## BaCaCr2O6 (P4/mmm, no. 123)
MACE-MPA-0 (machine-learned potential) results
remark: not the ground state; without LO-TO splitting
highest zone-center phonon frequency: 444 cm⁻¹

## indium monosulfide (Fm-3m, no. 225)
DFT (PBE) results
bulk modulus: 57 GPa

## FGaH2 (P4/mmm, no. 123)
hybrid DFT (HSE06) results
theoretical band gap: 0.0 eV

## rock-salt indium(III) arsenide (Fm-3m, no. 225)
PW91 results
remark: without LO-TO splitting
highest zone-center phonon frequency: 105 cm⁻¹
expt.: InAs (F-43m): highest zone-centre phonon 215 cm⁻¹ (polycrystal, far-infrared reflectivity)

## 2H-gallium(III) phosphide
PBE+SOC results
energy relative to the zinc blende structure: 9.26 meV/atom

## HfSiO4 (F-43m)
SevenNet-l3i5 (machine-learned potential) results
lowest optical phonon at the zone centre (negative if imaginary): 39.34 cm⁻¹

## C2PbSi2Sn (P3m1, no. 156), +0.75% biaxial strain in the (0001) plane
rev-vdW-DF2 results
lattice constant a: 3.179 Å
lattice constant c: 11.72 Å
density: 6.575 g/cm³
mean distance to the nearest neighbour: 2.129 Å
shortest distance from Pb to its first shell of neighbours: 2.811 Å
longest distance from Pb to its first shell of neighbours: 3.179 Å

## Hg2SSe (P4/mmm, no. 123)
BLYP results
remark: doubtful: it includes the strain energy of another functional's geometry
energy relative to the Amm2 structure: -73.68 meV/atom

## InGaPAs (Pm), -3% biaxial strain in the (100) plane
DFT (PBEsol) results
theoretical band gap: 0.3 eV

## ZrBr2, sheet
DFT (PBEsol) results
remark: doubtful
mean electron effective mass: 0.55 electron masses

## Pt4SSeTe6 (Pm, no. 6)
DFT (LDA) results
density of states within about 0.4 eV of the Fermi level: 0.398 states/eV per atom

## AlCuNb2 (Pmmm, no. 47), -0.5% biaxial strain in the (001) plane
DFT (r2SCAN) results
density of states within about 0.2 eV of the Fermi level: 0.559 states/eV per atom
energy relative to the unstrained cell: 0.646 meV/atom
mean in-plane stress, positive in tension: -1.381 GPa

## CoPtNi2Si4 (Pm)
DFT (PBEsol) results
volume: 12 Å³ per atom

## GaInN2 (P-4m2, no. 115)
PBE0 results
theoretical band gap: 1.9 eV
expt.: In0.5Ga0.5N (alloy, wurtzite, P63mc): band gap 1.75 eV (film, 295 K, optical absorption)

## LaTaCl8 (P2)
PBE+D3(BJ) results
remark: doubtful
hole mass (harmonic mean over directions): 4.445 m_e

## elemental silver (R-3m, no. 166)
DFT (PBEsol) results
volume: 17 Å³ per atom
expt.: Ag (Fm-3m): volume 17.06 Å³/atom (diffraction)

## BIn2Sb3 (P-3m1, no. 164), +2% biaxial strain in the (11-20) plane
DFT (r2SCAN) results
volume: 25 Å³ per atom

## AlGaIn2O6 (R3, no. 146)
DFT (PBE) results
elastic Debye temperature: 526.6 K

## 8H-zinc sulphide, -1.6% biaxial strain in the (0001) plane
DFT (r2SCAN) results
theoretical smallest direct gap: 2.767 eV
expt.: unstrained ZnS (8H, P63mc): band gap 3.83 eV

## S3SeW2 (P3m1, no. 156)
GFN1-xTB (tight binding) results
volume: 17 Å³ per atom

## Br2HgP2Y2 (R3m, no. 160)
AM05 results
remark: doubtful
density of states within about 0.4 eV of the Fermi level: 0.167 states/eV per atom

## tungsten(VI) oxide (Cmcm, no. 63)
DFT (PBE) results
remark: doubtful
mean electron effective mass: 0.29 electron masses
expt.: WO3 (P21/c): electron mass 0.9 m_e (298 K, approximate value)

## As3B4In4P5 (Pmm2, no. 25)
PBE+D3 results
formation energy: 0.1 eV per atom

## NbO4V (Pmmm, no. 47), +1.5% biaxial strain in the (001) plane
SevenNet-l3i5 (machine-learned potential) results
energy relative to the unstrained cell: 6.450 meV/atom
mean in-plane stress, positive in tension: 5.776 GPa